Calculated properties

LaSbF6 [Amm2] by r²SCAN+rVV10 → formation energy from the elements -3.50 eV atom⁻¹
TmAg₂SbS₄ [C2] by hybrid DFT (HSE06) (remark: 4f levels left out) → computed E_g^dir 1.96 eV
delta-tantalum mononitride [Fm3̄m] by DFT (r2SCAN) → mean atomic volume 10.6 Å3/atom [measured: TaN (P6/mmm): volume 11.28 Å³/atom (diffraction)]
RbTl₂BSe₃ [P2₁] by hybrid DFT (HSE06) → computed bandgap 2.42 eV
ThBrF [P4/nmm] by the learned potential PET-MAD, at its own relaxed structure and not DFT's → volume V after geometry optimisation with a machine-learned force field 21.50 Å3/atom, MLFF-predicted E_form after MLFF relaxation -2.352 eV atom⁻¹, machine-learned force field energy above the hull of competing phases at MLFF-optimised geometries 378 meV/atom
FrLaO2 [P63/mmc] by DFT (r2SCAN) → electronic contribution to the dielectric constant from r2SCAN 4.05
ZrBrCl [R3m] by hybrid DFT (HSE06) → computed E_g^dir 2.00 eV
Zr4Re3 [P6/mmm] by DFT (r2SCAN) → room-temperature resistivity 36.3 μΩ cm